DFT results

When alpha-tin monosulfide is calculated with r2SCAN meta-GGA, the calculated band gap is 0.7 eV. As measured, SnS (Pnma) has a band gap of 1.05 eV (alpha-SnS, orthorhombic Pnma).
We ran HSE06 hybrid DFT on TlSbPo2 [P63/mmc] and found that its calculated band gap is 0.0 eV.
We ran HSE06+D3 on 1T-vanadium(II) chloride and found that its calculated band gap is 4.3 eV.
When PbBi2Te2Se2 [R-3m] is calculated with r²SCAN+rVV10, the calculated band gap is 0.6 eV.